DFT results

PBE gives rhombohedral perovskite CsGeBr₃ (+1% equibiaxial strain in (0001)) a cell volume per atom of 39.2 Å³/atom.

PET-OMat-S (machine-learned potential) gives CaTi₂O₄ (calcium titanium oxide) (space group Cmcm, no. 63) (uniaxially strained by +0.8% along [010]) a cell volume per atom of 11.0 Å³/atom. In the lab, unstrained CaTi2O4 (Cmcm) shows a volume of 10.87 Å³/atom (diffraction).